Q: What does BEEF-vdW give for RbHSe (P21/m)?
A: The E_f is -0.72 eV/atom.

Task: estimate the r2SCAN+D3(BJ) result for C12H12S4 (P2_1/c) (at 4 GPa).
Answer: volume 8.5 A^3/atom
In the lab, C12H12S4 (P21/c) at ambient pressure shows a volume of 10.66 Å³/atom (296 K, diffraction).

Q: What does PBEsol give for ordered V3Sn0.5Si0.5 (Pm-3)?
A: The volume is 13.6 A^3/atom.

Task: estimate the GW (G₀W₀@r2SCAN) result for GaTlF6 (R-3).
Answer: theoretical lowest direct band-gap energy E_dir 6.139 eV